With HISS+SOC, we obtain for BaAuAgGe2 (F222, #22) a density of states within about 0.4 eV of the Fermi level of 0.309 states/eV per atom.
With DD-RSH-CAM, we obtain for GeIBr (C2/m, #12) a calculated smallest direct gap of 3.102 eV.
Calculations on Ba3Sr3Te2Se4 (C2, #5) with MACE-MPA-0+D3(BJ) (machine-learned potential) yield a bulk modulus of 39 GPa.
Calculations on Y3LuGa2B2 (Cm, #8) with PBEsol+SOC yield a density of states within about 0.4 eV of the Fermi level of 0.732 states/eV per atom.
Calculations on LuSeCl (F-43m, #216) with rSCAN yield a calculated band gap of 2.44 eV.
Calculations on RbSbO2 (C2/c, #15) with DFT-PBEsol yield a volume of 20.7 Å³ per atom.
With mBEEF, we obtain for NiAs-type NbS (P63/mmc) (+1% uniaxial strain along [1-100]) a volume of 15.3 Å³ per atom. Experimentally, unstrained NbS (P63/mmc) has a volume of 15.42 Å³/atom (diffraction).
Calculations on Zr2WNi (P4/mmm, #123) with DFT-PBEsol (remark: without LO-TO splitting) yield a highest zone-center phonon frequency of 231 cm⁻¹.
Calculations on Al4NAs2Sb (I-4, #82) with BEEF-vdW yield a volume of 20.9 Å³ per atom.
With PBEsol+SOC, we obtain for PdFeOTe (P4/nmm, #129) (-1.5% [110] uniaxial strain, lateral dimensions fixed) a density of states within about 0.2 eV of the Fermi level of 0.788 states/eV per atom, a largest spin moment on one atom of 2.774 μB and a largest orbital moment on one atom, in size of 0.075 μB.
With DFT-HSE06, we obtain for NbVFe (Imma) (on the lattice of NbMnFe) (remark: without LO-TO splitting) a highest zone-center phonon frequency of 458 cm⁻¹.
With DFT-PBEsol, we obtain for LaRuIrGa2 (I-4m2, #119) (remark: without LO-TO splitting) a highest zone-center phonon frequency of 265 cm⁻¹.
With DFT-PBEsol, we obtain for Ti2Ge5C7 (R3m, #160) (ε_biax = +2.4% in the (0001) plane) a lowest optical phonon at the zone centre (negative if imaginary) of 57.35 cm⁻¹, a mean electronic relative permittivity of 11.19 and a long-wavelength refractive index (mean over directions) of 3.345.
With MACE-MPA-0 (machine-learned potential), we obtain for Mn6SiGe2 (P-62m, #189) (remark: doubtful: it relaxed to a cell whose proportions differ from the given one's by over 8%; without LO-TO splitting) a highest zone-center phonon frequency of 385 cm⁻¹.
With DFT-r2SCAN, we obtain for HfSi5C6 (R3) (-3% biaxial strain in the (0001) plane) a lattice constant a of 5.364 Å, a lattice constant c of 15.41 Å, a density of 5.073 g/cm³, a mean distance to the nearest neighbour of 1.873 Å, a shortest distance from Si to its first shell of neighbours of 1.823 Å and a longest distance from Si to its first shell of neighbours of 1.980 Å.
With rVV10, we obtain for NaSbS3 (Cmc21, #36) a lowest optical phonon at the zone centre (negative if imaginary) of 10.08 cm⁻¹.
With DFT-PBEsol, we obtain for MgYRhCu (F-43m, #216) a density of states within about 0.2 eV of the Fermi level of 0.605 states/eV per atom, a mean Fermi velocity of 5.514 10⁵ m/s, a shear modulus (Hill average) of 27.38 GPa, a Young's modulus (Hill average) of 75.05 GPa, an elastic constant C11 of 123.7 GPa and an elastic constant C12 of 82.87 GPa.
With PBEsol+D3(BJ), we obtain for SrCdSn2O6 (R3, #146) (remark: doubtful: it includes the strain energy of another functional's geometry) a formation energy of -1.99 eV per atom.
Calculations on Si-III (under +1.8% shear between [001] and [110]) with DFT (LDA) yield a calculated band gap of 0.00 eV. In experiments on unstrained Si (Ia-3), the band gap is 0.03 eV (far-infrared transmission).
With DFT-PBEsol, we obtain for ScBr2I (P63/mmc, #194) (remark: without LO-TO splitting) a highest zone-center phonon frequency of 323 cm⁻¹.
With DFT-r2SCAN, we obtain for Ag3VSSe3 (R3m, #160) a calculated smallest direct gap of 0.968 eV.
Calculations on PbBi2O4 (R-3m, #166) with rVV10 yield a formation energy of -1.24 eV per atom.
With DFT-r2SCAN, we obtain for MnFe2 (Cmcm, #63) (ε_biax = -2.4% in the (100) plane) a lowest optical phonon at the zone centre (negative if imaginary) of 175.4 cm⁻¹.
With optB88-vdW, we obtain for HgI (I4/mmm, #139) a volume of 42.2 Å³ per atom. In the lab, HgI (I4/mmm) shows a volume of 34.92 Å³/atom (150 K, diffraction).
With DD-RSH-CAM, we obtain for Cd4MgSe5 (I-4m2, #119) (at the lattice parameters of Cd4MgS5) a calculated smallest direct gap of 2.665 eV.
With DFT-r2SCAN, we obtain for MgZn4O5 (I4/m, #87) (remark: doubtful) a hole mass (harmonic mean over directions) of 0.972 m_e.
Calculations on PtPdAgGa (P4mm, #99) (at the lattice parameters of PtPdAgAl) with PBEsol+SOC yield a density of states within about 0.2 eV of the Fermi level of 0.268 states/eV per atom and a mean Fermi velocity of 8.963 10⁵ m/s.
With DFT-HSE06, we obtain for SrPb5Se6 (C2/m, #12) a calculated band gap of 1.39 eV.
Calculations on Ra2ScBiO6 (Fm-3m, #225) with PET-MAD-S 1.6 (machine-learned potential) yield a lowest optical phonon at the zone centre (negative if imaginary) of 24.62 cm⁻¹.
With DFT-r2SCAN, we obtain for PbS2 (I4/mcm, #140) a volume of 23.8 Å³ per atom.
Calculations on CoSe (P63/mmc, #194) with DFT-PBEsol (remark: without LO-TO splitting) yield a highest zone-center phonon frequency of 252 cm⁻¹.
Calculations on ScZn2Si (P4/mmm) with DFT-PBEsol yield a resistivity times mean free path, ρλ (mean over directions) of 13.14 10⁻¹⁶ Ω m², a resistivity times mean free path, ρλ (in the basal plane) of 11.83 10⁻¹⁶ Ω m², a resistivity times mean free path, ρλ (along c) of 16.89 10⁻¹⁶ Ω m², a Poisson's ratio (Hill average) of 0.213, a longitudinal speed of sound in a polycrystal of 5.919 km/s and a transverse speed of sound in a polycrystal of 3.576 km/s.